With DD-RSH-CAM, we obtain for ordered HfSnS₂.₅Se₁.₅ [#156] a computed widest gap near the Fermi level of 1.514 eV and a computed gap between filled and empty levels of 1.514 eV.

With PBEsol, we obtain for an antimony-for-bismuth substitution (site 1 of 2) in Sr₂Bi₂O₇ [#74] (1 of 8 replaced) a computed widest gap near the Fermi level of 0.353 eV and a computed gap between filled and empty levels of 0.353 eV.

With r2SCAN, we obtain for a neutral H interstitial in YSeF [Pnma] (24-atom cell) a computed widest gap near the Fermi level of 0.944 eV and a computed gap between filled and empty levels of 0.335 eV.

Calculations on a neutral O vacancy (4-fold site) in In6ReO12 [R-3] (38-atom cell) with HSE06 (remark: doubtful) yield a computed widest gap near the Fermi level of 1.579 eV.

With vdW-DF2, we obtain for a neutral H interstitial in Cd4SSeTe2 [P-4m2] (32-atom cell) a computed widest gap near the Fermi level of 0.312 eV and a computed gap between filled and empty levels of 0.000 eV.

With vdW-DF-cx, we obtain for CsLiCdO₂ [#12] a computed widest gap near the Fermi level of 1.614 eV and a computed gap between filled and empty levels of 1.614 eV.

Calculations on PbPoMnO₆ [#149] with HSE06 yield a computed widest gap near the Fermi level of 1.054 eV, a computed gap between filled and empty levels of 1.054 eV and a largest spin moment on one atom of 2.938 μB.

Calculations on Fr₂MnCl₄ [#139] with B1WC yield a computed widest gap near the Fermi level of 4.773 eV, a computed gap between filled and empty levels of 4.773 eV and a largest spin moment on one atom of 4.501 μB.

With HSE06, we obtain for KP₂BiS₆ [#4] a computed widest gap near the Fermi level of 3.163 eV and a computed gap between filled and empty levels of 3.163 eV. Experimentally, KP2BiS6 (P21) has an optical gap of 2.3 eV (give or take 0.1, at room temperature, by diffuse reflectance, on a powder).

With r²SCAN+D3(BJ), we obtain for the neutral tellurium vacancy (site 2 of 3) in indium monotelluride [#12] (periodic cell with 36 atoms) a computed widest gap near the Fermi level of 0.725 eV and a computed gap between filled and empty levels of 0.725 eV. As measured, undoped InTe (I4/mcm) has a band gap of 0.22 eV (polycrystal, optical absorption).

With r²SCAN+D3(BJ), we obtain for the neutral antimony vacancy in SbVO₄ [#109] (periodic cell with 24 atoms) a computed widest gap near the Fermi level of 0.388 eV and a computed gap between filled and empty levels of 0.000 eV.

With HSE06, we obtain for a bismuth-for-selenium substitution (next to 1 Mg and 3 Zn) in Mg₃Cd₂ZnSe₆ [#156] (1 of 24 replaced) (remark: doubtful: a missing or small moment may come from starting with too little spin, or none) a computed widest gap near the Fermi level of 1.257 eV, a computed gap between filled and empty levels of 0.000 eV, a net spin moment of the cell of 0.000 μB and a largest spin moment on one atom of 0.000 μB.

Calculations on a neutral Se vacancy in Pb4S2SeTe [P-1] (32-atom cell) with LAK yield a computed widest gap near the Fermi level of 0.777 eV and a computed gap between filled and empty levels of 0.777 eV.

With GAM, we obtain for chalcopyrite zinc tin phosphide a computed widest gap near the Fermi level of 1.253 eV and a computed gap between filled and empty levels of 1.253 eV. In the lab, it shows a band gap of 1.45 eV (298 K).

With HSE06, we obtain for an indium-for-aluminum substitution in Ca₃Al₂As₄ [#15] (1 of 8 replaced) a computed widest gap near the Fermi level of 1.726 eV and a computed gap between filled and empty levels of 1.726 eV.

Calculations on a neutral Se vacancy (4-fold site) in a sheet of AgBSe2 (32-atom cell) with HSE12 yield a computed widest gap near the Fermi level of 2.163 eV and a computed gap between filled and empty levels of 2.163 eV.

With r²SCAN+rVV10, we obtain for a neutral silver-on-zirconium antisite defect in CsRbAg₂ZrTe₄ [#3] (periodic cell with 36 atoms) (remark: doubtful: the moment doesn't fit the electron count, so bands are partly filled on this k-mesh) a computed widest gap near the Fermi level of 1.510 eV and a computed gap between filled and empty levels of 0.000 eV.

With HISS, we obtain for Se substituting for O in α-quartz GeO2 [P3121] (4.17% Se) a computed widest gap near the Fermi level of 4.390 eV and a computed gap between filled and empty levels of 4.390 eV. When undoped GeO2 (hexagonal, quartz type, P3121) is measured, the band gap is 6.6 eV.

With HSEsol, we obtain for CrMnO₄ [#63] (remark: not the ground state) a computed widest gap near the Fermi level of 1.633 eV, a computed gap between filled and empty levels of 1.633 eV and a largest spin moment on one atom of 4.281 μB.

With HISS, we obtain for Hg substituting for Cd in a sheet of CdI2 (1 in 16) a computed widest gap near the Fermi level of 3.210 eV and a computed gap between filled and empty levels of 3.210 eV.

With GW (G₀W₀@r²SCAN), we obtain for a sulfur-for-oxygen substitution in Cs₃TeO₄F [#215] (1 of 16 replaced) a computed widest gap near the Fermi level of 6.175 eV and a computed gap between filled and empty levels of 6.175 eV.

Calculations on mazorite (Ba₃P₂O₈) with DD-r²SCANH yield a computed widest gap near the Fermi level of 8.884 eV and a computed gap between filled and empty levels of 8.884 eV.

With optPBE-vdW, we obtain for KNbP₂O₈ [#15] a computed widest gap near the Fermi level of 2.981 eV and a computed gap between filled and empty levels of 2.981 eV.

With GW (G₀W₀@r²SCAN), we obtain for HfWO₅ [#9] a computed widest gap near the Fermi level of 3.956 eV and a computed gap between filled and empty levels of 3.956 eV.